First-principles data

γ-trisilicon tetranitride (Fd-3m), -1.5% (001) biaxial strain | MACE-MPA-0 (machine-learned potential) | E_strained − E_unstrained: 7.943 meV/atom | ⟨σ∥⟩ (tension positive): -10.06 GPa
NiCuMg (P3m1) | WC | volume per atom: 12.9 A^3/atom
LiMnO2 (P-1), -3% biaxial strain in the (001) plane | PBE | longest Li bond length in the first coordination shell: 2.255 angstrom | relative change in the (001) interplanar spacing: 1.446 %
Sc5AlN6 (C2/m), +1% (001) biaxial strain | PBE | E_strained − E_unstrained: 2.706 meV/atom | ⟨σ∥⟩ (tension positive): 4.270 GPa
V2CoNiSi8 (R3m), +2% (0001) biaxial strain | r2SCAN | calculated VBM–CBM gap: 0.00 eV
wurtzite indium(III) arsenide | PBE | volume per atom: 29.6 A^3/atom [measured: InAs (F-43m): volume 27.79 Å³/atom (diffraction)]
1T-HfSe2 (P-3m1) | LDA | volume per atom: 23.3 A^3/atom
In4AlGaN3P3 (P3m1) | LDA | formation energy: -0.22 eV/atom
Cd3SeTe2 (P3m1), +1% uniaxial strain parallel to [1-100] | TPSS | directionally averaged hole effective mass (harmonic mean): 0.159 mₑ
In2SeS (R3m), -1.5% uniaxial strain along [0001] | PET-OMat-S+D3(BJ) (machine-learned potential) | E_strained − E_unstrained: 0.514 meV/atom | axial stress under uniaxial loading (tensile positive): -0.472 GPa
PtPdSi2 (Pmc21), +2.4% biaxial strain in the (010) plane | r2SCAN | D(E) averaged from about 0.2 eV below to about 0.2 eV above EF: 0.236 states/eV per atom | E_strained − E_unstrained: 13.12 meV/atom | ⟨σ∥⟩ (tension positive): 5.570 GPa
InGaAlP3 (Imm2) | LDA | calculated VBM–CBM gap: 1.41 eV
Ba2MnAlF9 (P21) | PBE+U | formation energy: -3.84 eV/atom
hexagonal cadmium(II) telluride (P63mc) | HSE06@PBE | calculated Eg (direct): 1.524 eV [measured: CdTe (P63mc): band gap 1.47 eV (film, UV-Vis absorption)]
InAlO3 (P63/mmc) | PBEsol+D3(BJ) | calculated Eg (direct): 2.576 eV
ordered LaRu3Si0.5Ge1.5 (P-6m2), -2.4% (0001) biaxial strain | PBEsol | D(E) averaged from about 0.4 eV below to about 0.4 eV above EF: 0.901 states/eV per atom | ⟨σ∥⟩ (tension positive): -7.233 GPa